DFT results

| Compound | Space group | Case | observed | Method | Remark | Result |
|---|---|---|---|---|---|---|
| rock-salt CsF | Fm-3m | - | formation enthalpy = -127 kcal/mol (rock salt) | rev-vdW-DF2 | - | E_f -2.79 eV per atom |
| omeiite (OsAs₂) | - | - | - | r²SCAN+rVV10 | - | calculated smallest direct band-gap energy Eg,dir 1.07 eV |
| alpha-CuInSe₂ | - | - | formation enthalpy = -200 kJ/mol, or -0.52 eV/atom | DFT (LDA) | - | E_f -0.40 eV per atom |
| K₂Mo₃O₁₀ | C2/c | - | - | DFT (r2SCAN) | of the electrons alone, at long wavelengths | n_max − n_min 0.0871 |
| NdScO₃ | Pnma | - | - | rev-vdW-DF2 | - | G_iso 85.0 GPa; isotropic modulus of elasticity E 218 GPa; aggregate Poisson's ratio 0.283; C11 277 GPa; C12 111 GPa; C13 127 GPa |
| cubic Cs₂KMnF₆ | - | - | - | optB88-vdW | - | E_f -2.95 eV per atom |
| LuCo₃B₂ | P6/mmm | - | a = 4.959, c = 3.035 Å (diffraction) | r²SCANh | - | cell parameter a 5.002 Å; c-axis length 2.959 Å |
| NaCl-type HoN | - | r2SCAN-optimized structure | HoN (Fm-3m): smallest direct gap = 1.48 eV (film, optical spectroscopy) | HLE17 | 4f levels left out | calculated electronic band gap 0.55 eV |
| SrBi₂O₆ | P3̄1m | - | - | PBE+D3 | - | E_f -1.43 eV per atom |
| akimotoite (MgSiO₃) | R3̄ | - | C33 = 382 GPa (ilmenite, single crystal), C44 = 106 GPa (ilmenite, single crystal), C66 = 152 GPa (ilmenite, single crystal) | MS2 | - | C33 371 GPa; C44 108 GPa; C66 156 GPa |
| BiSeI | Pnma | - | volume = 32.34 Å³/atom (293 K, diffraction) | AM05 | it relaxed far from the starting structure | average volume per atom 36.3 A^3/atom |
| Pd₂MnSn | Fm3̄m | - | volume = 16.25 Å³/atom (diffraction) | hybrid DFT (HSE06) | - | average volume per atom 16.6 A^3/atom |
| Ta₂AlC MAX phase | - | - | - | r²SCAN+D3 | - | average volume per atom 14.1 A^3/atom |
| hexagonal GaN | - | r2SCAN-optimized structure | band gap = 3.44 eV (2H, direct) | CAM-B3LYP | - | calculated electronic band gap 6.23 eV |
| α-quartz-type GaAsO4 | P3121 | - | - | PBE0 | - | calculated smallest direct band-gap energy Eg,dir 6.30 eV |
| B2 TiCo | Pm3̄m | - | - | LAK | - | spin contribution to the Ti magnetic moment 0.43 Bohr magnetons; spin contribution to the Co magnetic moment 1.68 Bohr magnetons |